Calculated properties

At the GGA-PBEsol level, monoclinic CoPt₂Si₄Ti [Pm, No. 6] shows a density of states within about 0.2 eV of the Fermi energy of 0.396 states/eV per atom. According to LDA, tetragonal ordered AlP₀.₅As₀.₅ [P4̄m2, No. 115] has a volume per atom of 21.1 Å³ per atom. At the LDA level, rhombohedral F₆Li₂NbV [R3, No. 146] ([0001]–[112̄0] shear strain: +1.12%) (remark: doubtful) shows a m_e* of 2.37 m0. According to PET-OMAD-S (machine-learned potential), defect chalcopyrite cadmium gallium selenide ((001) biaxial strain, ε = +1.5%) has a strain-induced change in total energy of 1.422 meV atom⁻¹ and an average in-plane stress (tensile positive) of 0.587 GPa. At the GGA-PBEsol level, BiInS3 [P21/m] shows a heat of formation of -0.49 eV atom⁻¹. At the GGA-PBE level, trigonal AgClInP [P3m1, No. 156] shows a volume per atom of 27.2 Å³ per atom. According to vdW-DF-C09, orthorhombic cesium peroxide (CsO) [Immm, No. 71] ((100) biaxial strain, ε = +2%) has a strain-induced change in total energy of 3.538 meV atom⁻¹ and an average in-plane stress (tensile positive) of 1.169 GPa. At the r²SCAN level, FeZn3Ge2O8 [P21/c] shows a magnetization M of 0.29 μB/atom. At the MACE-MPA-0 (machine-learned potential) level, monoclinic H₂Li₂O₅Se [P2₁, No. 4] (uniaxial ε_[001] = -2.4%, ε_⊥ = 0) shows a strain-induced change in total energy of 1.177 meV atom⁻¹ and a σ (uniaxial, tension positive) of -1.298 GPa. At the PET-OMat-S (machine-learned potential) level, tetragonal palladium monosilicide (PdSi) [P4/nmm, No. 129] shows a volume per atom of 14.4 Å³ per atom. When PdSi (Pnma) is measured, the volume is 14.65 Å³/atom (diffraction). According to GGA-PBE, a two-dimensional crystal of Cl₆MnTi has a valence band maximum below the vacuum level of 6.26 eV. According to CHGNet 0.3.0+D3(BJ) (machine-learned potential), cubic cesium lead bromide [Pm3̄m, No. 221] ([110]–[001] shear strain: +4.5%) has a lowest optical phonon frequency at Γ (imaginary shown as negative) of -28.16 cm^-1. At the WC level, LuMn4Al8 [I4/mmm] (+2.4% shear strain between [110] and [001]) shows a calculated band-gap energy of 0.00 eV. According to r²SCAN, NaMnAsO4 [Pnma] has a magnetization M of 0.00 μB/atom. At the vdW-DF2 level, trigonal Co₂Fe₃Ni [P3̄m1, No. 164] (remark: doubtful: it includes the strain energy of another functional's geometry) shows a heat of formation of -0.02 eV atom⁻¹. At the rigid-ion Morse (force field) level, rhombohedral AlFeO₃ [R32, No. 155] (remark: not the ground state) shows an elastic stiffness constant C44 of 121.3 GPa. At the MS2 level, hexagonal zirconium carbide (ZrC) [P6₃mc, No. 186] (remark: doubtful) shows a density of states within about 0.2 eV of the Fermi energy of 0.058 states/eV per atom. According to LAK, orthorhombic RuY₃ [Pnma, No. 62] ((001) biaxial strain, ε = -3%) has a strain-induced change in total energy of 16.58 meV atom⁻¹ and an average in-plane stress (tensile positive) of -2.989 GPa. According to LDA, monoclinic CoGe₄NiPd₂ [Pm, No. 6] (at a pressure of 12 GPa) has a calculated band-gap energy of 0.00 eV. At the LDA (VWN) level, Zr2TaNbN4 [Pmm2] shows a density of states within about 0.2 eV of the Fermi energy of 0.327 states/eV per atom. At the MACE-MPA-0 (machine-learned potential) level, tetragonal Ba₂NbO₆Zr [P4/mmm, No. 123] (starting from the P4/mmm structure) shows a heat of formation of -3.13 eV atom⁻¹. According to bond-order (force field), CdZnTe2 [P3m1] (-0.75% uniaxial strain along [11-20]) (remark: without LO-TO splitting) has an ω_max(Γ) of 226 cm^-1. According to MACE-MPA-0 (machine-learned potential), tetragonal Cd₄GeO₈Si [I4̄, No. 82] has a heat of formation of -1.73 eV atom⁻¹. According to r²SCAN, triclinic Ge₂O₈SiSn [P1̄, No. 2] ((001) biaxial strain, ε = +1%) has a calculated band-gap energy of 2.49 eV. According to PET-OMAD-S (machine-learned potential), cubic Ag₂CdLi [Fm3̄m, No. 225] (same cell size and shape as ScAg₂Cd) has a lowest optical phonon frequency at Γ (imaginary shown as negative) of 70.84 cm^-1. At the r²SCAN level, monoclinic Na₂O₈SnV₃ [Cc, No. 9] shows a max. atomic spin moment m_s of 1.800 Bohr magnetons. According to LDA, trigonal Ge₂S₅SbSc [P3m1, No. 156] has a m_e* of 0.78 m0. At the PBE+D3(BJ) level, trigonal ordered Hf₀.₂Ti₀.₈Se₂ [P3̄m1, No. 164] ((0001) biaxial strain, ε = -2.4%) shows a length of lattice vector a of 3.449 Å, a unit-cell parameter c of 29.75 Å, a calculated density of 6.283 g/cm3, a mean nearest-neighbour distance of 2.552 Å, a shortest Ti–neighbor distance in the first coordination shell of 2.534 Å and a largest Ti–ligand distance in the first coordination shell of 2.535 Å. According to PW91, LaScGaN3 [P3m1] has a m_e* of 0.42 m0. At the r²SCAN level, MgCd2ZnS4 [Cm] (on the lattice of MgCd2ZnSe4) shows a hole effective mass (harmonic mean over directions) of 0.460 m0. At the PET-OMat-S (machine-learned potential) level, cubic As₄Si₃ [P4̄3m, No. 215] shows a shear modulus (VRH average) of 40.06 GPa, a Hill Young's modulus E_H of 96.78 GPa, an elastic stiffness constant C11 of 90.23 GPa, an elastic stiffness constant C12 of 37.73 GPa, an elastic stiffness constant C44 of 53.19 GPa and a ν_H of 0.208. At the r²SCAN level, AgIn [Pm] (+1.6% biaxial strain in the (001) plane) shows a density of states within about 0.2 eV of the Fermi energy of 0.298 states/eV per atom, a strain-induced change in total energy of 2.754 meV atom⁻¹ and an average in-plane stress (tensile positive) of 1.237 GPa.